LiIrAs2 (Pnnm, no. 58) by r2SCAN meta-GGA -> theoretical bandgap 0.27 eV
gamma-CuBe by DFT (PBE) -> theoretical bandgap 0.00 eV
Ge2Cl3F (Cm, no. 8) by HSE06 hybrid DFT -> theoretical bandgap 2.07 eV
Na2LiAlF6 (P-1, no. 2) by r²SCAN+rVV10 -> theoretical bandgap 7.97 eV
scheelite-type YVO4 (I41/a) by HSE06 hybrid DFT -> theoretical bandgap 4.40 eV; vs observed: YVO4 (I41/amd): band gap 3.8 eV
RbHIBr (R3m) by r²SCANh -> theoretical bandgap 5.24 eV
chalcopyrite NaPN2 by HSE06 hybrid DFT -> theoretical bandgap 6.18 eV
orthorhombic PdS2 (Pbca, no. 61) by r²SCAN+rVV10 -> theoretical bandgap 0.07 eV; vs observed: band gap 0.8 eV (powder, upper end of quoted experimental range 0.7-0.8 eV)